First-principles data

[RPA@r²SCAN] B2PSb in P-4m2: energy of formation = 0.00 eV/atom
[r2SCAN meta-GGA] In3Al3P5Sb in Cm: lowest optical phonon at the zone centre (negative if imaginary) = 53.12 cm⁻¹
[OFR2] YC in R-3m, on the lattice of YB: density of states within about 0.2 eV of the Fermi level = 0.496 states/eV per atom, mean Fermi velocity = 4.196 10⁵ m/s
[DFT (PBEsol)] HgBeZn2S2Se2 in P2: longitudinal speed of sound in a polycrystal = 4.398 km/s, transverse speed of sound in a polycrystal = 2.273 km/s, elastic Debye temperature = 276.1 K
[PET-OMAD-S (machine-learned potential)] Cd2MgSeTe2 in P3m1: volume = 31.7 Å³/atom
[HSE06 hybrid DFT] AuCu2VSe4 in P-42m, constrained to the AgCu2VSe4 lattice: calculated band gap = 1.52 eV
[DFT (PBEsol)] SnSiC in P-3m1: calculated band gap = 0.00 eV
[r2SCAN meta-GGA] Hf3ZrTa2N6 in C2: density of states within about 0.4 eV of the Fermi level = 0.321 states/eV per atom, highest zone-centre vibration of the computed cell = 588.6 cm⁻¹
[DFT (PBEsol)] ScTaO4 in I41md, on the lattice of IrTaO4: static permittivity = 33.8
[r2SCAN meta-GGA] RbNiH in Cmcm: net moment = 0.04 μB/atom
[HSE03+SOC] NaBiHf2O6 in R3: calculated band gap = 4.09 eV
[r2SCAN meta-GGA] Be4IrGa in F-43m (remark: doubtful): mean electron mass = 0.43 m_e
[PBEsol+SOC] EuCuGe3 in I4mm: density of states within about 0.2 eV of the Fermi level = 0.561 states/eV per atom, largest spin moment on one atom = 6.503 μB, largest orbital moment on one atom, in size = 0.277 μB
[r2SCAN meta-GGA] PbSn in R-3m, uniaxially strained by -1% along [1-100]: lowest optical phonon at the zone centre (negative if imaginary) = 20.42 cm⁻¹
[BEEF-vdW] AgTaSe3 in Cmcm: density of states within about 0.2 eV of the Fermi level = 0.065 states/eV per atom
[PET-OMat-S (machine-learned potential)] Ru6ZnSi in P4/mmm: elastic constant C44 = 103.8 GPa, Poisson's ratio (Hill average) = 0.367, longitudinal speed of sound in a polycrystal = 5.653 km/s, transverse speed of sound in a polycrystal = 2.593 km/s, elastic Debye temperature = 363.9 K
[DFT (PBEsol)] Pt in Fm-3m: elastic constant C44 = 78.39 GPa, Poisson's ratio (Hill average) = 0.394, longitudinal speed of sound in a polycrystal = 4.189 km/s, transverse speed of sound in a polycrystal = 1.752 km/s, elastic Debye temperature = 239.1 K; vs experiment: C44 = 77 GPa (fcc), Poisson's ratio = 0.39 (298 K), longitudinal speed of sound = 3.96 km/s (polycrystal, 293 K), transverse speed of sound = 1730 m/s, or 1.73 km/s (293 K), Debye temperature = 240 K (compiled low-temperature limit)
[PBEsol+DMFT] VInO2 in R-3m: largest lasting moment of a d shell in the paramagnet = 1.902 μB, largest instantaneous moment of a d shell = 2.137 μB
[WC] Ba2MgCd3Ge4 in C222 (remark: doubtful): density of states within about 0.2 eV of the Fermi level = 0.357 states/eV per atom
[r²SCAN+D3(BJ)-ATM] CsBa2TaO5 in Immm: mean electron mass = 0.93 m_e
[PET-OMAD-S (machine-learned potential)] SnZnSe2 in Cm (remark: without LO-TO splitting): top optical phonon = 223 cm-1
[r²SCAN0] CaBi2ZrO6 in R3, at 3 GPa: calculated band gap = 5.26 eV
[r²SCAN+rVV10] WOF3 in Cmcm: lowest optical phonon at the zone centre (negative if imaginary) = 88.60 cm⁻¹
[DD-RSH-CAM] SrHfO3 in R-3: calculated smallest direct gap = 7.839 eV; vs experiment: SrHfO3 (Pnma): band gap = 6.1 eV (film, spectroscopic ellipsometry)
[r2SCAN meta-GGA] MgCd2Hg2S5 in Imm2: mean electron mass = 0.14 m_e
[EAM (force field)] PtNi4 in I4/m: volume = 11.3 Å³/atom
[TM] Zr4PdHg in P4/mmm: density of states within about 0.2 eV of the Fermi level = 0.782 states/eV per atom
[PET-OMat-S (machine-learned potential)] La2NiZn in Amm2, (001) biaxial strain, ε = +1.5% (remark: without LO-TO splitting): top optical phonon = 161 cm-1
[PET-OMAD-S (machine-learned potential)] Mg5STe4 in I-4m2: shear modulus (Hill average) = 12.31 GPa, Young's modulus (Hill average) = 33.32 GPa, elastic constant C11 = 59.18 GPa, elastic constant C12 = 24.84 GPa, elastic constant C13 = 32.68 GPa, elastic constant C33 = 43.56 GPa
[r2SCAN meta-GGA] chalcopyrite ZnGeSb2: lattice constant a = 6.119 Å, lattice constant c = 12.16 Å, density = 5.565 g/cm³, mean distance to the nearest neighbour = 2.637 Å, shortest distance from Ge to its first shell of neighbours = 2.659 Å, longest distance from Ge to its first shell of neighbours = 2.659 Å
[r2SCAN meta-GGA] Ba2OsBiO6 in R-3, at a pressure of 6 GPa (remark: not the ground state; without LO-TO splitting): top optical phonon = 769 cm-1
[PET-OMat-S (machine-learned potential)] Na2Mg2SbBi in P4mm (remark: without LO-TO splitting): top optical phonon = 257 cm-1